Simulation summary

Task: estimate the r2SCAN meta-GGA result for A15 Mo3Si (space group Pm-3n).
Answer: V/N 14.6 Å³/atom
In the lab, Mo3Si (Pm-3n) shows a volume of 14.61 Å³/atom (diffraction).

Q: What does r2SCAN+rVV10 give for Ir(110) on a Pd16S7(110) substrate?
A: The minimum interfacial distance is 2.32 Å.

Q: What does r2SCAN+rVV10 give for Pt(110) on an orthorhombic CsPbBr3(010) substrate (remark: this method failed a lab check: work of separation)?
A: The work of separation W_sep is 1.39 J m⁻².

Task: estimate the r2SCAN+rVV10 with HSE06 band edges result for KCl(100) with an YSb(100) overlayer, lattice match 2 (remark: this method failed a lab check: a barrier's change between two metals on one substrate).
Answer: Φ_Bn 2.11 eV and Φ_Bp 4.48 eV

Q: What does r2SCAN+rVV10 give for Fm-3m Au(100) on Fm-3m MgS(100)?
A: The minimum interfacial distance is 2.73 Å and the dipole potential step across the interface is 0.998 eV.

Q: What does r2SCAN+rVV10 with HSE06 band edges give for AlInAs2(100) [zincblende (110)] covered by SrF2(110)?
A: The valence band offset ΔE_v (positive if lower in the substrate) is -5.85 eV and the conduction band offset ΔE_c (positive if lower in the substrate) is 1.82 eV.

Task: estimate the DFT (PBEsol) result for Sc2Ti2V3Mo5B8C4 (space group Amm2).
Answer: E_f -0.72 eV per atom

Task: estimate the r2SCAN+rVV10 result for KMgF3(100) on a SiS2(010) substrate.
Answer: work of separation W_sep 0.279 J m⁻², minimum interfacial distance 2.87 Å and dipole potential step across the interface 0.713 eV

Q: What does r2SCAN+rVV10 with HSE06 band edges give for LaBr3(10-11) covered by LiCl(100)?
A: The valence band offset ΔE_v (positive if lower in the substrate) is -0.715 eV and the conduction band offset ΔE_c (positive if lower in the substrate) is 2.77 eV.

Q: What does r2SCAN+rVV10 with HSE06 band edges give for Ag3PS4(110) with an In(110) overlayer (remark: this method failed a lab check: a barrier's change between two metals on one substrate)?
A: The Φ_Bn is 1.10 eV and the Φ_Bp is 1.20 eV.

Q: What does r2SCAN+rVV10 with HSE06 band edges give for P63mc CdS(10-10) on R3m InSe(0001)?
A: The valence band offset ΔE_v (positive if lower in the substrate) is -0.345 eV and the conduction band offset ΔE_c (positive if lower in the substrate) is 0.722 eV.

Task: estimate the r2SCAN+rVV10 result for TiN(100) on a PtGe(001) substrate, lattice match 2.
Answer: work of separation W_sep 1.35 J m⁻², minimum interfacial distance 2.07 Å and ΔΦ (film relative to the substrate) -1.97 eV

Q: What does r2SCAN+rVV10 with HSE06 band edges give for RuSe2(100) covered by cubic CdS(110), lattice match 2?
A: The valence band offset ΔE_v (positive if lower in the substrate) is -0.382 eV and the conduction band offset ΔE_c (positive if lower in the substrate) is 0.502 eV.

Q: What does evGW0 give for LaYScAlO6 (space group Pc)?
A: The computed band-gap energy is 8.07 eV.

Task: estimate the r2SCAN+rVV10 result for ZnSe(110) on a BaO(100) substrate, lattice match 2.
Answer: work of separation W_sep 0.619 J m⁻², minimum interfacial distance 1.91 Å and dipole potential step across the interface 2.78 eV

Task: estimate the r2SCAN+rVV10 with HSE06 band edges result for t-ZrO2(001) covered by SrTiO3(100).
Answer: valence band offset ΔE_v (positive if lower in the substrate) 1.08 eV and conduction band offset ΔE_c (positive if lower in the substrate) -1.27 eV

Task: estimate the HSE06 + spin-orbit coupling result for a Zn0.125Cd0.875Se/ZnTe heterostructure, pseudomorphic on Zn0.125Cd0.875Se(001).
Answer: conduction band offset ΔE_c (positive if lower in the first layer) 1.36 eV, valence band offset ΔE_v (positive if lower in the second layer) -0.811 eV, computed energy gap of the first layer 1.45 eV and computed energy gap of the second layer 1.99 eV

Q: What does r2SCAN meta-GGA give for KTaO3 (space group Pm-3m)?
A: The epitaxial strain on GaN(0001) at the optimal symmetry-conserving lattice match is 2.3 %, the area of the smallest interface cell matching the GaN(0001) substrate to within 2% is 114 Å², the misfit strain for the best simple symmetry-preserving match to GaN(0001) is 2.3 % and the epitaxial strain on GaN(0001) (best simple match) is 2.3 %.

Task: estimate the r2SCAN+rVV10 result for TiN(100) on an AlInAs2(001) [zincblende (100)] substrate (remark: this method failed a lab check: work of separation).
Answer: work of separation W_sep 1.04 J m⁻²

Q: What does r2SCAN+rVV10 give for 1L-SnS supported on In(001)?
A: The unrelaxed interfacial cleavage energy is 0.465 J m⁻², the out-of-plane spacing between the 2D layer and the electrode is 3.09 Å, the work function Φ of the contact is 4.04 eV and the vacuum level shift on adding the 2D layer is -0.105 eV.

Task: estimate the r2SCAN+rVV10 result for ScF3(110) on a CdTe(110) substrate.
Answer: work of separation W_sep 0.452 J m⁻², minimum interfacial distance 2.30 Å and dipole potential step across the interface 1.56 eV

Q: What does r2SCAN+rVV10 give for NiSi2(111) on a NaH(100) substrate (remark: this method failed a lab check: work of separation)?
A: The work of separation W_sep is 0.680 J m⁻².

Task: estimate the r2SCAN+rVV10 with HSE06 band edges result for BeTe(110) with a Mo3B2(100) overlayer (remark: this method failed a lab check: a barrier's change between two metals on one substrate).
Answer: Φ_Bn 1.60 eV and Φ_Bp 0.786 eV

Q: What does r2SCAN+rVV10 give for P6/mmm LaGa2(0001) on Fd-3m C(100), fit 4?
A: The minimum interfacial distance is 2.29 Å and the dipole potential step across the interface is -2.45 eV.